First-principles data

r²SCAN run on thortveitite-type In₂Si₂O₇, lattice fixed to that of Y₂Si₂O₇ (remark: doubtful) finished: orientationally averaged effective hole mass (harmonic average) = 4.319 m_e
GGA-PBEsol run on NbMo2N3 [P-6m2], +1% biaxial strain in the (10-10) plane, other dimensions held finished: mean density of states in a window of roughly ±0.4 eV centred on EF = 0.436 states/eV per atom, strain energy Es = 5.281 meV atom⁻¹, mean in-plane stress σ∥ (positive = tensile) = 8.619 GPa
GGA-PBE run on PNbS₄ [I4̄], +2% biaxial (001) strain at constant perpendicular cell length (remark: without LO-TO splitting) finished: ω_max(Γ) = 406 cm^-1
LDA run on cubic ZrO2 [Fm-3m] finished: volume per atom = 10.7 A^3/atom; vs experimental value: volume = 11.34 Å³/atom (diffraction)
PET-MAD-S 1.6 (machine-learned potential) run on SnZn₂Se₂Te [P3m1], at 1.5 GPa finished: volume per atom = 26.4 A^3/atom
HSE06@PBE run on MoSSe, sheet, +1.5% biaxial strain in its plane finished: computed direct band gap = 1.824 eV
PET-MAD-S 1.6 (machine-learned potential) run on Sn₃Ge₂Si [Cm] (remark: without LO-TO splitting) finished: ω_max(Γ) = 359 cm^-1
revPBE run on Ga₂CrO₄ [Fd3̄m] (remark: not the ground state) finished: computed band gap Eg = 0.00 eV